formula  space group  case  method  result  measured
L12 TiCo3  Pm-3m  compare: mixture  GGA-PBEsol  V0 (PBEsol) 10.98 Å³ per atom; E_f (PBEsol) -0.286 eV per atom; largest magnetic moment on any atom in GGA-PBEsol 0.25 μB  volume 11.80 Å³/atom (diffraction)
Nb32AsN24  P4/mmm, No. 123  spin-unpolarized  r²SCAN  cell volume per atom 12 Å³ per atom  -